Computed values

formula & space group & system & measured & method & theoretical E_gap [eV] \\
\hline
ordered Sb₂Se₁.₅Te₁.₅ & P2/m & 2D sheet, 2 ML & bulk Sb2Se1.5Te1.5 (alloy): optical gap 0.09 eV (optical properties) & HSE03 & 0.40 \\
InGa2SbAs2 & P3m1 & (11-20) surface, 8.6 Å film & - & HSE06 & 1.45 \\
Bi₂Te₂Se & R3m & 2D sheet, 1L & bulk Bi2Te2Se (kawazulite, rhombohedral tetradymite-type, R-3m): band gap 0.3 eV (single crystal, 295 K, infrared reflectance with Kramers-Kronig analysis) & HSE06@PBE & 1.58 \\
In₃PAsSb & - & (100) slab, t_film ≈ 9 Å, surface ∥ parent {100}_tet & - & HSE06@PBE & 1.06 \\
Hf₂NbTi₂C₅ & Imm2 & - & - & PBE & 0.00 \\
Janus SnSSe & P3m1 & 2D sheet, 2 ML & SnSSe (alloy, P-3m1): band gap 1.59 eV (nanostructure, diffuse reflectance) & PBEsol+D3 & 0.84 \\
thorium digermanide & Cmcm & (001)-oriented surface, 9.9 Å thick film & - & r2SCAN+SOC & 0.00 \\
ordered GaSe₀.₅S₀.₅ & P3m1 & 2D sheet, 1L & - & PBE+D3(BJ) & 2.26 \\
ScAuSi & P6̄2m & - & - & LDA & 0.00 \\
ordered Sn₀.₇₅Ge₀.₂₅Se & Cm & 2D sheet, 2 ML & - & HSE06 & 0.48 \\
Ga₃AlInAsSb₄ & Cm & - & - & PBE0@PBE & 1.37 \\
InGaAlN₃ & P3m1 & - & - & vdW-DF2 & 1.05 \\
GdNiSi & P4/nmm & (100)-oriented surface, 4.0 Å thick film & - & PBEsol & 0.00 \\
W₅Mo₂ & C2/m & (110)-oriented surface, 4.3 Å thick film & - & MS2 & 0.00 \\
ordered In₀.₅Ga₀.₅N & R3̄m & - & In0.5Ga0.5N (alloy, wurtzite, P63mc): band gap 1.75 eV (film, 295 K, optical absorption) & r2SCAN & 1.04 \\
cubic antiperovskite Ca₃NAs & - & - & - & r2SCAN & 1.06 \\